| formula | space group | system | experiment | method | remark | formation energy [eV/atom] |
|---|---|---|---|---|---|---|
| Cd2ZnMg3Te6 | P31m, No. 157 | - | - | r²SCAN | - | -0.81 |
| indium monotelluride | P63/mmc, No. 194 | 2D sheet, 1L nanosheet | - | PET-OMat-S (machine-learned potential) | doubtful: it includes the strain energy of another functional's geometry | -0.35 |
| TiHfGeSiO8 | Pm, No. 6 | - | - | revPBE | doubtful: it includes the strain energy of another functional's geometry | -2.49 |
| Ni3Co4Fe7 | P4/mmm, No. 123 | - | - | PBE+rVV10L | doubtful: it includes the strain energy of another functional's geometry | 0.00 |
| Mg17La2 | P63/mmc | - | - | LAK | doubtful: it includes the strain energy of another functional's geometry | -0.11 |
| L12 Cu3Au | Pm-3m, No. 221 | - | formation enthalpy = -29 kJ/mol (320 K) | MACE-MPA-0 (machine-learned potential) | - | -0.03 |
| Zr4HfN5 | R-3m, No. 166 | - | - | GGA-PBEsol | - | -1.98 |
| SrCaPb2O6 | I-42m | - | - | GGA-PBEsol | - | -1.77 |
| beta-BiI | C2/m | - | formation enthalpy = -0.289 eV/atom (298 K) | r²SCAN+D3(BJ) | - | -0.52 |
| Ga2Al2P3As | Cm | - | - | PET-OMat-S (machine-learned potential) | - | -0.49 |
| MnCoB2 | Pmn21 | - | - | SevenNet-0 (machine-learned potential) | - | -0.42 |
| MoWTi2S8 | Pmm2, No. 25 | - | - | PET-MAD-S 1.6 (machine-learned potential) | doubtful: it includes the strain energy of another functional's geometry | -1.11 |